Calculated properties

Task: estimate the GFN1-xTB (tight binding) result for In6NP4As (R3, No. 146).
Answer: volume 24.9 Å^3/atom

Q: What does HSE06 give for Mg2Hf2Pd (I4/mmm)?
A: The volume is 20.5 Å^3/atom.

Task: estimate the MACE-MPA-0 (machine-learned potential) result for Rh2Sb (P63/mmc).
Answer: volume 18.3 Å^3/atom
In experiments on Rh2Sb (Pnma), the volume is 15.89 Å³/atom (diffraction).

Q: What does GGA-PBEsol give for Hg4BeSe4Te (Imm2)?
A: The volume is 27.3 Å^3/atom.

Q: What does GGA-PBEsol give for Ca2SnGeAs4 (I-4)?
A: The volume is 26.6 Å^3/atom.

Task: estimate the MACE-MPA-0 (machine-learned potential) result for Ba3Pd3Zn3GaSi2 (Cm, No. 8).
Answer: volume 24.5 Å^3/atom

Task: estimate the LDA result for Li2In (Cmcm).
Answer: volume 17.0 Å^3/atom

Task: estimate the MACE-MPA-0 (machine-learned potential) result for D019 MoCo3 (P63/mmc).
Answer: volume 11.6 Å^3/atom
Measurements on MoCo3 (P63/mmc) find a volume of 11.69 Å³/atom (diffraction).